Simulation summary

C$_{2}$H$_{4}$Sb$_{4}$ in Cc, No. 9 by GW (G0W0@r2SCAN) → computed smallest direct gap 2.241 eV
TaSiC$_{2}$ in P3m1, No. 156 by TPSS (remark: doubtful: it includes the strain energy of another functional's geometry) → formation energy 0.01 eV/atom
CsRbH2 in P4/mmm, -2.4% biaxial strain in the (110) plane by DFT (PBEsol) → volume 23.1 Å³/atom
PdAg$_{8}$ in P$\bar{3}$m1, No. 164 by GFN1-xTB (tight binding) → volume 18.5 Å³/atom
Hg6SSeTe4 in P3m1 by DFT (r2SCAN) → density 7.661 g/cm³, mean distance to the nearest neighbour 2.750 Å, lattice constant a 4.529 Å, lattice constant c 22.27 Å, mean distance from the Hg site to its 4 nearest neighbours 2.780 Å
AuSrO$_{2}$ in C2/m, No. 12 by hybrid DFT (HSE06) → computed smallest direct gap 3.095 eV
AlFeRuCr in F$\bar{4}$3m, No. 216 by DFT (LDA) → formation energy -0.24 eV/atom
Ni$_{4}$PdCo$_{3}$ in C2/m, No. 12, -1% equibiaxial strain in (100) by EAM (force field) → volume 11.5 Å³/atom
NbOF$_{2}$ in P4/mmm, No. 123 by AM05 → density of states within about 0.2 eV of the Fermi level 0.447 states/eV per atom, mean Fermi velocity 4.581 10⁵ m/s
PbZnSeTe in P3m1, No. 156 by PBE0 → computed band gap 1.75 eV
Hg$_{3}$MgSe$_{4}$ in Pc, No. 7 by DFT (PBEsol) → volume 28.3 Å³/atom
PbGe$_{9}$ in I$\bar{4}$m2, No. 119, +0.5% equibiaxial strain in (100) by GFN1-xTB (tight binding) → density of states within about 0.2 eV of the Fermi level 0.084 states/eV per atom, energy relative to the unstrained cell 0.415 meV/atom, mean in-plane stress, positive in tension 0.498 GPa
MnB4 in Immm, +3% shear strain between [001] and [100] by DFT (PBEsol) → net magnetic moment 0.11 μB/atom
SnCu$_{4}$Sr in F$\bar{4}$3m, No. 216 by DFT (LDA) (remark: doubtful: it includes the strain energy of another functional's geometry) → formation energy -0.13 eV/atom
L10 NiFe in P4/mmm, +6.75% shear strain between [001] and [110] by DFT (LDA) → net magnetic moment 1.49 μB/atom; vs observed: unstrained Fe0.5Ni0.5 (alloy, Fm-3m): saturation moment per atom 1.65 μB (magnetisation)
Pb$_{3}$Sb$_{2}$O$_{8}$ in C2/m, No. 12, +3% biaxial strain in (001), no Poisson relaxation by r2SCAN+rVV10 → computed smallest direct gap 2.713 eV
Pd$_{9}$Mn$_{7}$ in I4/mmm, No. 139, under an applied pressure of 12 GPa by PBEsol+DMFT (remark: not the ground state) → computed band gap 0.00 eV
Pu4BiPb3 in Pm-3m by DFT (PBEsol) (remark: not the ground state) → density of states within about 0.2 eV of the Fermi level 5.175 states/eV per atom, spin polarisation near the Fermi level 78.04 %, elastic constant C11 141.2 GPa, elastic constant C12 6.85 GPa, elastic constant C44 -4.53 GPa, largest spin moment on one atom 5.030 μB
PdNi3B2 in Fmm2, +2% uniaxial strain along [100], other dimensions held by MACE-MPA-0 (machine-learned potential) → energy relative to the unstrained cell 4.035 meV/atom, uniaxial stress, positive in tension 6.583 GPa
Cd$_{6}$SeTe$_{5}$ in P3m1, No. 156 by DFT (r2SCAN) → formation energy -0.58 eV/atom
NiVAs in Pnma, No. 62, uniaxial [100] strain of +1% by DFT (r2SCAN) → lattice constant a 6.223 Å, lattice constant b 3.504 Å, lattice constant c 7.094 Å, density 7.924 g/cm³, mean distance to the nearest neighbour 2.361 Å, shortest distance from As to its first shell of neighbours 2.277 Å
Ga$_{2}$BN$_{3}$ in Imm2, No. 44, under an applied pressure of 10 GPa by DD-RSH-CAM → computed band gap 4.89 eV
SnTe$_{2}$ in Pa$\bar{3}$, No. 205 by DFT (PBEsol) → elastic constant C11 28.10 GPa, elastic constant C12 33.87 GPa, elastic constant C44 1.81 GPa
Au$_{5}$AsS$_{4}$ in P$\bar{1}$, No. 2 by DFT (PBEsol) → computed band gap 0.00 eV
tetragonal BaTiO3 in P4mm, +5.4% shear strain between [100] and [001] by MN15 → onset of strong absorption (10 per μm) 6.053 eV, reflectance at 589 nm 12.49 %, refractive index at 589 nm 2.093, extinction coefficient at 589 nm 0.000, refractive index at 193 nm 2.922, extinction coefficient at 193 nm 0.450; vs observed: unstrained BaTiO3 (P4mm): refractive index 2.39 (single crystal, wavelength not explicitly stated)
FeSc$_{4}$SeS$_{2}$ in P2/m, No. 10 by DFT (PBEsol) (remark: without LO-TO splitting) → highest zone-center phonon frequency 321 cm-1
MnZr$_{2}$ in I4/mmm, No. 139 by PBEsol+DMFT → largest lasting moment of a d shell in the paramagnet 0.829 μB, largest instantaneous moment of a d shell 2.029 μB, mass enhancement of the quasiparticles 1.441
monoclinic VPtSe2Te2 in Cm, parallel spin configuration by TM → net magnetic moment 0.17 μB/atom
Ba$_{4}$SnGeBi$_{4}$ in Cm, No. 8, -1.2% equibiaxial strain in (010) by DFT (PBEsol) → energy relative to the unstrained cell 2.127 meV/atom, mean in-plane stress, positive in tension -0.701 GPa
PbBaPCl in R3m, No. 160 by optB88-vdW → hole mass (harmonic mean over directions) 1.111 m_e, shear modulus (Hill average) 15.35 GPa, Young's modulus (Hill average) 39.19 GPa, elastic constant C11 60.49 GPa, elastic constant C12 19.24 GPa
BiInCuCo$_{3}$ in P3m1, No. 156 by vdW-DF-cx → net magnetic moment 0.25 μB/atom
Mg2SnSiAs4 in I-4 by DFT (r2SCAN) → mean electron effective mass 0.14 m_e